DFT results

[r²SCAN+SOC] YCo4B in P6/mmm: anisotropy constant K = 0.36 MJ/m³, MAE = 0.042 meV per magnetic atom, anisotropy field = 1.3 T, magnetic hardness parameter √(K/(μ₀M_s²)) = 0.94, theoretical (BH)_max = 103 kJ/m³, spin contribution to the magnetization = 0.72 T; vs lab value: saturation moment per atom = 0.47 μB (4.2 K, magnetization isotherms up to 9 T); YCo4B (phase not stated): magnetic anisotropy constant = -0.764 MJ/m³ (6 K, K1)
[r²SCAN] monoclinic NaLaScNbO6 in C2/m, No. 12: average volume per atom = 12.8 A^3/atom
[r²SCAN] Ca2Ni7GaP3 in I-4m2: L* = 78, redness (a*) = -3, CIELAB b* = 6, metric chroma C*_ab = 7
[r²SCAN+U] monoclinic Na3Mg2CoO6 in C2/m, No. 12: EFG V_zz (Mg) = 0.92 ×10²¹ V/m², asymmetry parameter of the electric field gradient at Mg = 0.11, magnitude of the Mg quadrupole coupling constant = 4.41 MHz, highest NQR transition frequency for Mg = 1.32 MHz, EFG V_zz (Co) = 17.4 ×10²¹ V/m², asymmetry parameter of the electric field gradient at Co = 0.14